Calculations on Ba2CdO3 (Immm, orthorhombic) with DFT-r2SCAN yield a calculated smallest direct gap of 1.075 eV.
With DFT-r2SCAN, we obtain for KHgBiF6 (P-6) a calculated smallest direct gap of 4.002 eV.
Calculations on Ca3GeO (Imma, orthorhombic) with DFT (LDA) (remark: doubtful: the gap is so narrow that the bands may be crossed or inverted) yield a calculated smallest direct gap of 0.022 eV. When it is measured, the optical gap is 0.8 eV (from a Tauc plot for a direct gap, at room temperature, by diffuse reflectance, on a pressed powder).
With DFT-HSE06, we obtain for Ba5V4O15 (P-3m1, trigonal) a calculated smallest direct gap of 2.649 eV.
Calculations on Cd4Hg2SSe5 (P3m1, trigonal) with PBE0+SOC yield a calculated smallest direct gap of 1.254 eV.
With DFT-HSE06, we obtain for CsRbAuBi (Ama2, orthorhombic) a calculated smallest direct gap of 1.336 eV.
With DFT-HSE06, we obtain for TeO2 (Fdd2, orthorhombic) (+2% [010] uniaxial strain) a calculated smallest direct gap of 5.165 eV, an elastic strain energy of 2.225 meV/atom and a σ (uniaxial, tension positive) of 2.299 GPa. In the lab, unstrained TeO2 (alpha-TeO2 (paratellurite), P41212) shows a smallest direct gap of 3.79 eV (powder, diffuse reflectance spectroscopy).
With DFT-HSE06, we obtain for chalcopyrite AgAlSe2 (under uniaxial strain of +2% in the [001] direction, other dimensions fixed) a calculated smallest direct gap of 2.267 eV, an elastic strain energy of 1.974 meV/atom and a σ (uniaxial, tension positive) of 1.343 GPa. As measured, unstrained AgAlSe2 (chalcopyrite, I-42d) has a band gap of 2.55 eV.
With DFT-HSE06, we obtain for SrTiO3 (R3c, rhombohedral) a calculated smallest direct gap of 3.575 eV. Experiment gives SrTiO3 (cubic perovskite, Pm-3m) a smallest direct gap of 3.75 eV (Γ-Γ).
Calculations on Cd3Hg2S4Se (R3m, rhombohedral) with DFT-HSE06 yield a calculated smallest direct gap of 1.008 eV.
Calculations on Rb2BiSbO4 (C2) (-1.5% uniaxial strain along [100]) with RS-DDH+SOC yield a calculated smallest direct gap of 3.830 eV.
Calculations on wurtzite BeTe (P63mc) (+0.75% biaxial strain in the (11-20) plane) with DFT-r2SCAN yield a calculated smallest direct gap of 3.173 eV. In experiments on unstrained BeTe (F-43m), the smallest direct gap is 4.2 eV.